Computed values

tetragonal Co6MoNb (space group P4/mmm, no. 123)
functional: MACE-MPA-0 (machine-learned potential)
polycrystalline shear modulus in the Voigt-Reuss-Hill approximation: 100.5 GPa
modulus of elasticity (Hill average): 259.2 GPa
C11: 303.4 GPa
C12: 168.7 GPa
C13: 155.9 GPa
C33: 285.3 GPa

tetragonal AlAsInP (space group P-4m2, no. 115)
functional: r2SCAN
mean atomic volume: 24 Å³ per atom

cubic AlCoSb (space group F-43m, no. 216)
functional: optPBE-vdW
formation energy from the elements: -0.3 eV atom⁻¹

KRhF6 (space group R-3)
functional: r²SCAN+SOC
highest spin magnetic moment among all atomic sites: 1.244 μ_B
magnitude of the largest atomic orbital magnetic moment: 0.014 μ_B

orthorhombic AgZn3 (space group Cmmm, no. 65)
functional: r2SCAN
near-Fermi-level density of states (DOS, window half-width ≈ 0.2 eV): 0.240 states/eV per atom
mean Fermi velocity ⟨v_F⟩: 11.30 10⁵ m/s
direction-averaged Drude plasma frequency: 9.020 eV
product of resistivity and electron mean free path, averaged over directions: 8.466 10⁻¹⁶ Ω m²

tetragonal CuMg4Si (space group I422, no. 97)
functional: r2SCAN
formation energy from the elements: -0.1 eV atom⁻¹

LaIn2BiTe4 (space group P2/m), +2.4% biaxial strain in the (001) plane
functional: HISS
remark: doubtful: so small a gap may close between the k-points
theoretical bandgap energy: 0.1 eV

tetragonal B2CoLa2NiRh4 (space group I4/mmm, no. 139)
functional: r2SCAN
remark: without LO-TO splitting
highest Γ-point phonon frequency: 596 cm-1

monoclinic AgAuRb2Se2 (space group C2/m, no. 12)
functional: optB88-vdW
lowest optical phonon frequency at Γ (imaginary shown as negative): 17.05 cm-1

orthorhombic AlGa3Ge2Rb4Si2 (space group Imm2, no. 44)
functional: r2SCAN
mean atomic volume: 30 Å³ per atom

tetragonal AgCu3 (space group I4/mmm, no. 139)
functional: TM
formation energy from the elements: 0.1 eV atom⁻¹

monoclinic FMgO (space group C2/m, no. 12)
functional: SevenNet-0 (machine-learned potential)
lowest optical phonon frequency at Γ (imaginary shown as negative): 169.3 cm-1

tetragonal As5BGa2In2 (space group I-4m2, no. 119), +1.5% [110] uniaxial strain
functional: r2SCAN
mean lateral strain ε_lat: -0.454 %

Ga2NP (space group R3m), +3% biaxial strain in the (0001) plane
functional: r2SCAN
(0001) out-of-plane strain: -1.282 %

MnFeB2 (space group Amm2)
functional: PBEsol+SOC
magnetization M: 0.9 μ_B/atom
lab value: MnFeB2 (alloy, Pnma): saturation moment per atom = 0.6816 μB (magnetometry)

tetragonal MoNV (space group P4/nmm, no. 129), same cell size and shape as NbMoN
functional: PBEsol+DMFT
maximum long-time d-shell magnetic moment in the paramagnetic phase: 0.476 μ_B
largest equal-time local magnetic moment of any d shell: 1.870 μ_B
QP mass enhancement: 1.484

orthorhombic ordered Hf0.2Zr0.8 (space group Immm, no. 71), under biaxial strain of +2% in the (010) plane, other dimensions fixed
functional: PET-MAD-S 1.6 (machine-learned potential)
E_strained − E_unstrained: 12.06 meV atom⁻¹
average in-plane stress (tensile positive): 4.031 GPa

monoclinic N2Sr3 (space group C2/m, no. 12)
functional: BLYP
remark: doubtful: it includes the strain energy of another functional's geometry
formation energy from the elements: -0.8 eV atom⁻¹
lab value: N2Sr3 (phase not stated): formation enthalpy = -93.5 kcal/mol, or -0.811 eV/atom (298 K)

trigonal AsBaGa (space group P3m1, no. 156)
functional: PBEsol
mean atomic volume: 28 Å³ per atom

Pt3Al (space group Fm-3m), on the lattice of Cu3Al
functional: HSE06
lowest optical phonon frequency at Γ (imaginary shown as negative): 146.7 cm-1

tetragonal Al4InLa2Zn3 (space group P-4m2, no. 115)
functional: r2SCAN
D_calc: 5.575 g/cm³
nearest-neighbor distance averaged over all atoms: 2.707 Å
lattice parameter a: 4.334 Å
c: 11.05 Å
average In-site bond length (4 nearest neighbors): 2.701 Å

trigonal AlGa4InSb6 (space group P3m1, no. 156)
functional: PET-MAD-S 1.6 (machine-learned potential)
mean atomic volume: 30 Å³ per atom

triclinic AsCuO4Pb (space group P-1, no. 2), (001)-plane biaxial strain: -1.5%
functional: r2SCAN
mean atomic volume: 15 Å³ per atom

tetragonal CaH6Mg2 (space group P4/mmm, no. 123), (110)-plane biaxial strain: +1.6%
functional: r²SCAN+D3(BJ)-ATM
lowest optical phonon frequency at Γ (imaginary shown as negative): 137.6 cm-1
average high-frequency dielectric constant: 3.531
zero-frequency electronic refractive index (directional average): 1.879

orthorhombic Ni2Ru3 (space group Cmmm, no. 65)
functional: r2SCAN
formation energy from the elements: 0.2 eV atom⁻¹

PtNiSi (space group P42/mmc)
functional: PBEsol
lowest optical phonon frequency at Γ (imaginary shown as negative): 110.9 cm-1
ab-plane electron-phonon resistivity at 300 K: 8.906 μΩ·cm
phonon-induced electrical resistivity in the c direction at 300 K: 6.096 μΩ·cm
electron-phonon coupling constant λ: 0.280
electronic mean free path ℓ at 300 K: 18.28 nm
lab value: PtNiSi (P-62m): resistivity = 273 μΩ cm (polycrystal, 300 K, four-probe)

high-temperature Ge3Ru2
functional: MN12-SX
theoretical bandgap energy: 1.2 eV
lab value: band gap = 0.34 eV (tetragonal (high-temperature), high-temperature phase, from resistivity, resistivity vs temperature)

tetragonal CaCdK2Sb2 (space group P-4m2, no. 115)
functional: PET-MAD-S 1.6 (machine-learned potential)
lowest optical phonon frequency at Γ (imaginary shown as negative): 70.94 cm-1

In3Ga2AlP6 (space group C222)
functional: GW (G0W0@r²SCAN)
theoretical bandgap energy: 2.1 eV

tetragonal MnTe4Zn3 (space group P-42m, no. 111), (110)-plane biaxial strain: -1.6%
functional: r2SCAN
mean atomic volume: 29 Å³ per atom

monoclinic Ca2MgTe3 (space group Cc, no. 9)
functional: r2SCAN
remark: doubtful
effective mass of electrons: 0.76 m_e

hexagonal Ga2In6Mn (space group P-62m, no. 189)
functional: MACE-MPA-0 (machine-learned potential)
remark: doubtful: it relaxed to a cell whose proportions differ from the given one's by over 8%
lowest optical phonon frequency at Γ (imaginary shown as negative): 34.85 cm-1